Calculated properties

When SrCuTeF (P4/nmm) is calculated with r²SCAN, the atomic volume is 20.7 Å³/atom.
When orthorhombic AlGa2NAs2 (Imm2, no. 44) (+0.75% axial strain in the [100] direction) is calculated with SevenNet-l3i5 (machine-learned potential), the atomic volume is 18.6 Å³/atom.
We ran HSE on AgCuHgSiSe4 (I-4) and found that its atomic volume is 24.3 Å³/atom.
When monoclinic GeSi3C6 (Cm, no. 8) (at 15 GPa) is calculated with r²SCAN, the atomic volume is 9.2 Å³/atom.
We ran LDA on tetragonal KLiAl2Si2 (P4mm, no. 99) and found that its atomic volume is 21.7 Å³/atom.
We ran GGA-PBEsol on orthorhombic Ni4InSn7 (Amm2, no. 38) and found that its atomic volume is 18.3 Å³/atom.
When Sr2Fe2OS2Cl2 (I4/mmm) is calculated with HSE, the atomic volume is 19.6 Å³/atom.
We ran GGA-PBEsol on tetragonal NbRuPtAl (I-4m2, no. 119) and found that its atomic volume is 14.9 Å³/atom.
When ZrPtNi4 (F-43m) (at 7.5 GPa) is calculated with N12, the atomic volume is 12.2 Å³/atom.
We ran PET-OMat-S (machine-learned potential) on tetragonal WVIr2 (P4/mmm, no. 123) and found that its atomic volume is 14.6 Å³/atom.
We ran PET-MAD-S 1.6 (machine-learned potential) on tetragonal Zn4S3Se (I4/mmm, no. 139) and found that its atomic volume is 16.8 Å³/atom.
We ran r²SCAN on MgLa2Y (P4mm) (+0.8% biaxial strain in the (001) plane) and found that its atomic volume is 33.0 Å³/atom.
We ran r²SCAN on cubic BaMgIn2 (Fm-3m, no. 225) and found that its atomic volume is 29.9 Å³/atom.
When orthorhombic GaAl3AsSb3 (Amm2, no. 38) (at 4 GPa) is calculated with r²SCAN, the atomic volume is 26.1 Å³/atom.
We ran GGA-PBEsol on orthorhombic GaS (Pnnm, no. 58) and found that its atomic volume is 20.0 Å³/atom. When GaS (P63/mmc) is measured, the volume is 21.57 Å³/atom (diffraction).
When trigonal CsPbInCl6 (P312, no. 149) is calculated with GGA-PBEsol, the atomic volume is 36.2 Å³/atom.
When CdZn4Se2Te3 (R3m) is calculated with HISS+SOC, the atomic volume is 27.3 Å³/atom.
When Cd3Zn3S2Se4 (P3m1) is calculated with Stillinger-Weber (force field), the atomic volume is 24.2 Å³/atom.
We ran HSEsol on orthorhombic NbRuIrCu (Pmmm, no. 47) and found that its atomic volume is 13.7 Å³/atom.
We ran LDA on tetragonal RuO4 (I-42m, no. 121) (at 3 GPa) and found that its atomic volume is 12.2 Å³/atom.
When hexagonal La2Cu2SbP (P-6m2, no. 187) is calculated with AM05, the atomic volume is 21.7 Å³/atom.
We ran HSE on tetragonal InGaAl2Sb4 (I-4, no. 82) and found that its atomic volume is 30.6 Å³/atom.
We ran vdW-DF-cx on A15 Ti3Ir and found that its atomic volume is 15.3 Å³/atom. Measurements on it find a volume of 15.71 Å³/atom (diffraction).
We ran rVV10 on monoclinic BiSb3S4Te2 (Cm, no. 8) (-1% axial strain in the [010] direction) and found that its atomic volume is 28.3 Å³/atom.